formula; symmetry; system; theory; remark; maximum zone-center phonon frequency (no LO-TO splitting) [cm^-1]; experiment
MgTiSiO5; Cc; -; DFT-PBEsol; without LO-TO splitting; 984; -
Pt5Sn; P-62m; -; DFT-r2SCAN; without LO-TO splitting; 172; -
Cd2Sn2S3Se; Cm; same cell size and shape as Sn2Pb2S3Se; DFT-r2SCAN; without LO-TO splitting; 262; -
BaSbO3; R-3; -; SevenNet-0 (machine-learned potential); without LO-TO splitting; 417; BaSbO3 (breathing-distorted cubic perovskite, Fm-3m): highest zone-centre phonon 672 cm⁻¹ (powder, Raman scattering)
Ga3AlP2Bi2; P3m1; -; PET-MAD-S 1.6 (machine-learned potential); without LO-TO splitting; 359; -
KSbTe2; R-3m; -; DFT-PBEsol; without LO-TO splitting; 156; -
caesium hexafluoroosmate(V) (CsOsF6); R-3; -1.5% strain applied along the [1-100] axis; DFT-HSE06; without LO-TO splitting; 693; -
HgYAuGa; F-43m; on the lattice of MgYAuGa; DFT-r2SCAN; without LO-TO splitting; 163; -
indium monoantimonide (InSb); -; -1.2% strain applied along the [001] axis; DFT-r2SCAN; without LO-TO splitting; 175; unstrained InSb (F-43m): highest zone-centre phonon 184.8 cm⁻¹
Au3PS4; I-42m; -; DFT-PBEsol; without LO-TO splitting; 421; -
InZnGaAl2; I4mm; -; PET-OMAD-S (machine-learned potential); without LO-TO splitting; 280; -
W2TiSi2C5; R3m; +3% strain applied along the [0001] axis; DFT-PBEsol; without LO-TO splitting; 774; -
SnGeSi4; P3m1; +1.6% strain applied along the [0001] axis; PET-MAD-S 1.6 (machine-learned potential); without LO-TO splitting; 486; -
ScNbMoGa; P4mm; (110) in-plane biaxial strain of +0.5%; HISS; without LO-TO splitting; 290; -
Ti3WPd2; Cmmm; -; EAM (force field); "doubtful: it relaxed to a cell whose proportions differ from the given one's by over 8%; without LO-TO splitting"; 257; -
Cd2SnPbGe2P2As2; P1; +1.6% biaxial (100) strain at constant perpendicular cell length; MACE-MPA-0 (machine-learned potential); without LO-TO splitting; 273; -
Cs2SiCl5I; I4mm; -; DFT-PBEsol; without LO-TO splitting; 408; -
lutetium monosilicide (LuSi); Cmcm; -; DFT-r2SCAN; without LO-TO splitting; 362; -
GaAlP2; P21/m; -; DFT-PBEsol; without LO-TO splitting; 457; -
ZrCoNiSi2; I-4m2; +2% strain applied along the [001] axis; DFT-PBEsol; without LO-TO splitting; 498; -
CdZn4S4Te; R3m; on the lattice of MgZn4S4Te; DFT-r2SCAN; without LO-TO splitting; 350; -
lithium iodide (LiI); P-3m1; -; r²SCAN+D3(BJ); without LO-TO splitting; 297; LiI (Fm-3m): highest zone-centre phonon 144 cm⁻¹ (film, far-infrared transmission)
α-TiAu; -; +2.4% strain applied along the [001] axis; PET-OMat-S (machine-learned potential); without LO-TO splitting; 273; -
Ruddlesden–Popper Cs3Cd2Cl7; -; -; DFT-PBEsol; without LO-TO splitting; 230; -